crystal; symmetry; system; measured; theory; remark; atomic volume [Å³/atom]
cubic intermetallic YPb3; Pm-3m; under an applied pressure of 10 GPa; YPb3 (Pm-3m) at ambient pressure: volume = 27.89 Å³/atom (diffraction); DFT-PBEsol; -; 24.3
Mg3FeB8; Cmmm; -; -; DFT (r2SCAN); doubtful; 9.1
monoclinic ZrSnAs2I2; P2/m; (100) biaxial strain, ε = +1%; -; PBE+D3(BJ); -; 29.8
trigonal tin silicide (Sn3Si); P3m1; -; -; PBE+D3(BJ); -; 31.5
tetragonal InHF2; P4/mmm; -; -; DFT-PBEsol; -; 16.3
orthorhombic Ag2SO4; -; -; volume = 13.40 Å³/atom (diffraction); SevenNet-0+D3(BJ) (machine-learned potential); -; 13.8
trigonal magnesium cadmium zinc oxide (MgCdZnO3); P3m1; -; -; DFT-PBEsol; -; 13.3
tetragonal lead niobium tin oxide (Pb2NbSnO6); P4/mmm; under an applied pressure of 2.5 GPa; -; DFT-PBE; -; 13.9
C15 CaAl2; Fd-3m; -; volume = 21.49 Å³/atom (diffraction); DFT-PBEsol; -; 20.9
In2GaAlO6; R3; -0.75% uniaxial strain along [1-100]; -; DFT-PBEsol; -; 10.6
HfWO5; Pmn21; -1% biaxial strain in the (010) plane; -; DFT-PBEsol; -; 13.9
HfTaC2; R-3m; -; -; PET-OMAD-S (machine-learned potential); -; 11.5